Calculated properties

DFT-r2SCAN gives Rh5B2 in #15 (spin-paired calculation) a volume per atom of 11.7 Å³ per atom.
DFT-r2SCAN predicts that PtSi3 in R-3m has a volume per atom of 18.0 Å³ per atom.
DFT-r2SCAN predicts that Co2FeAl in Fm-3m has a volume per atom of 11.3 Å³ per atom.
DFT-r2SCAN predicts that VSi6C6HS2 in #156 has a volume per atom of 11.8 Å³ per atom.
DFT-r2SCAN predicts that Sc2N in #166 has a volume per atom of 16.0 Å³ per atom.
DFT-PBEsol predicts that Li2SrNiCuN2 in #119 has a volume per atom of 12.9 Å³ per atom.
DFT-r2SCAN gives Ga5Ge2Bi in #166 a volume per atom of 25.4 Å³ per atom.
r2SCAN+rVV10 predicts that Co2Sb2Se5 in #26 (spin-paired calculation) has a volume per atom of 21.0 Å³ per atom.
DFT-r2SCAN gives Zr2NbGe2 in #127 a volume per atom of 18.5 Å³ per atom.
DFT-r2SCAN gives LiIn3 in Pnma a volume per atom of 25.0 Å³ per atom.
DFT-r2SCAN predicts that La2Mg3Ge3 in #187 (spin-paired calculation) has a volume per atom of 25.7 Å³ per atom.
r2SCAN+rVV10 gives AuAl2TiS5 in #7 a volume per atom of 19.2 Å³ per atom.
r2SCAN+rVV10 predicts that BiSbF in #1 has a volume per atom of 24.3 Å³ per atom.
HSEsol gives K2Nb3Br9 in #12 a volume per atom of 29.7 Å³ per atom.
DFT-r2SCAN predicts that Ca4AuSb3 in C2/c has a volume per atom of 32.4 Å³ per atom.
r2SCANh gives Y(BH4)3 in #226 a volume per atom of 10.4 Å³ per atom.
DFT-r2SCAN predicts that ZrCoAs in F-43m has a volume per atom of 16.3 Å³ per atom.
DFT-r2SCAN predicts that TiTa3Mn8 in #156 has a volume per atom of 14.1 Å³ per atom.
DFT-r2SCAN predicts that Ba2ThZr4N8 in #107 has a volume per atom of 16.2 Å³ per atom.
DFT-PBEsol gives LiNiN in #187 a volume per atom of 12.4 Å³ per atom.
DFT-r2SCAN gives Sc3O5 in #1 a volume per atom of 12.1 Å³ per atom.
DFT-PBEsol predicts that Co6Ni5Zn in #123 has a volume per atom of 10.6 Å³ per atom.
r2SCAN+U predicts that TiIrSiO6 in #102 has a volume per atom of 9.6 Å³ per atom.
Experimentally, MnSi (P213) has a volume of 11.82 Å³/atom (diffraction). DFT-r2SCAN predicts that MnSi in #14 has a volume per atom of 11.7 Å³ per atom.